DFT results

Ga7P4As3 [Imm2] | HISS | calculated largest gap near E_F: 2.170 eV | calculated electronic gap between occupied and empty levels: 2.170 eV
Al2HgSeTe3 [P1], antimony replacing selenium (SbSe), 1/5 substitution | B3LYP | calculated largest gap near E_F: 1.387 eV | calculated electronic gap between occupied and empty levels: 1.387 eV | total spin moment m_s of the cell: 1 Bohr magnetons | maximum local spin moment: 0.453 Bohr magnetons
MnS2O6F2 [P-3] | rVV10 | calculated largest gap near E_F: 2.633 eV | calculated electronic gap between occupied and empty levels: 2.633 eV
Al2Ga2TeSe3 [P3m1] | r²SCAN+D3(BJ) | calculated largest gap near E_F: 1.016 eV | calculated electronic gap between occupied and empty levels: 1.016 eV
cubic ZnTe, chlorine replacing tellurium (ClTe), Cl doping level: 12.5% | GGA-PBEsol | calculated largest gap near E_F: 0.488 eV | calculated electronic gap between occupied and empty levels: 0.000 eV; vs observed: undoped ZnTe (cubic, F-43m): band gap 2.26 eV (300 K)
BePbZn6S8 [Cm] | HSE | calculated largest gap near E_F: 1.536 eV | calculated electronic gap between occupied and empty levels: 1.536 eV
LuLaO3 [R-3], neutral krypton interstitial (Kr_{i}), 30-site supercell | r²SCAN | calculated largest gap near E_F: 3.953 eV | calculated electronic gap between occupied and empty levels: 3.953 eV; vs observed: LuLaO3 (Pnma): optical gap 5.6 eV (at an unstated temperature, on a single crystal)
Bi2ScS4Br [C2/m], neutral sulfur-on-bromine antisite defect (SBr), 48-site supercell | DFT-LDA (remark: doubtful) | calculated largest gap near E_F: 1.550 eV
La2MoO5 [I4/m] | r²SCAN | calculated largest gap near E_F: 1.268 eV | calculated electronic gap between occupied and empty levels: 0.531 eV
Ti2CuO5 [C2/c], neutral oxygen vacancy (VO) (3-fold site), 32-site supercell | HISS (remark: doubtful) | calculated largest gap near E_F: 1.400 eV
SiO2 [C2/m], silver replacing silicon (AgSi) (site 2 of 3), 1/12 substitution | GGA-PBEsol | calculated largest gap near E_F: 3.511 eV | calculated electronic gap between occupied and empty levels: 0.036 eV; vs observed: undoped SiO2 (phase not stated): band gap 9.0 eV (indirect)
CaSrSb [I4/mmm] | B1WC | calculated largest gap near E_F: 0.884 eV | calculated electronic gap between occupied and empty levels: 0.884 eV
monoclinic CdCs2I4 [P2_1/m] | sX-LDA | calculated largest gap near E_F: 3.402 eV | calculated electronic gap between occupied and empty levels: 3.402 eV
Sr3Ga3Si2SbO14 [P321], Cd substituting for Ga, 16.7% Cd | HSE | calculated largest gap near E_F: 3.838 eV | calculated electronic gap between occupied and empty levels: 1.094 eV | total spin moment m_s of the cell: 1 Bohr magnetons | maximum local spin moment: 0.248 Bohr magnetons
ordered In0.6Al0.4N [Imm2], neutral indium vacancy (VIn) (site 2 of 2), 30-site supercell | r²SCAN+rVV10 | calculated largest gap near E_F: 0.430 eV | calculated electronic gap between occupied and empty levels: 0.430 eV; vs observed: In0.6Al0.4N (alloy, P63mc): optical gap 2.3 eV (film, 298 K, apparent gap, high residual carrier concentration, optical transmittance)
tetragonal InAgS2, tantalum replacing indium (TaIn), 1/8 substitution | HISS | calculated largest gap near E_F: 1.512 eV | calculated electronic gap between occupied and empty levels: 0.152 eV | total spin moment m_s of the cell: 2 Bohr magnetons | maximum local spin moment: 1.055 Bohr magnetons; vs observed: undoped InAgS2 (chalcopyrite, I-42d): band gap 1.9 eV (298 K, low-temperature form)
wurtzite AlN, vanadium replacing aluminum, 1/36 substitution | GW (G0W0 from r²SCAN) (remark: doubtful) | calculated largest gap near E_F: 2.985 eV; vs observed: undoped AlN (wurtzite, P63mc): band gap 6.02 eV (298 K)
Ta2CaO6 [C2/m] | HSE | calculated largest gap near E_F: 5.895 eV | calculated electronic gap between occupied and empty levels: 5.895 eV; vs observed: Ta2CaO6 (phase not stated): band gap 4.0 eV
Bi2STeCl2 [P3m1] | HSE06+D3(BJ) | calculated largest gap near E_F: 1.578 eV | calculated electronic gap between occupied and empty levels: 1.578 eV
MoCaBa2O6 [C2/m], sulfur replacing oxygen (SO) (4-fold site), 1/18 substitution | r²SCAN+D3(BJ)-ATM | calculated largest gap near E_F: 1.875 eV | calculated electronic gap between occupied and empty levels: 1.875 eV
α-quartz GeO2 [P3121], Zn substituting for Ge, 1 in 9 | HSE | calculated largest gap near E_F: 2.650 eV | calculated electronic gap between occupied and empty levels: 1.730 eV | total spin moment m_s of the cell: 2 Bohr magnetons | maximum local spin moment: 0.798 Bohr magnetons; vs observed: undoped GeO2 (hexagonal, quartz type, P3121): band gap 6.6 eV
ordered CdSe0.2Te0.8 [Cm], iodine replacing tellurium (ITe) (site 2 of 2), 1/12 substitution | GGA-PBEsol | calculated largest gap near E_F: 0.493 eV | calculated electronic gap between occupied and empty levels: 0.000 eV; vs observed: undoped CdSe0.2Te0.8 (alloy, F-43m): band gap 1.43 eV (photoluminescence)
SiC [P3m1], Br substituting for C (site 5 of 5), 1 in 20 | r²SCAN-L | calculated largest gap near E_F: 0.785 eV | calculated electronic gap between occupied and empty levels: 0.000 eV; vs observed: undoped SiC (hexagonal, c = 1.5117 nm, P63mc): band gap 2.86 eV (300 K)
Al2Ga5P3As4 [P1] | PBEsol+D3(BJ) | calculated largest gap near E_F: 1.307 eV | calculated electronic gap between occupied and empty levels: 1.307 eV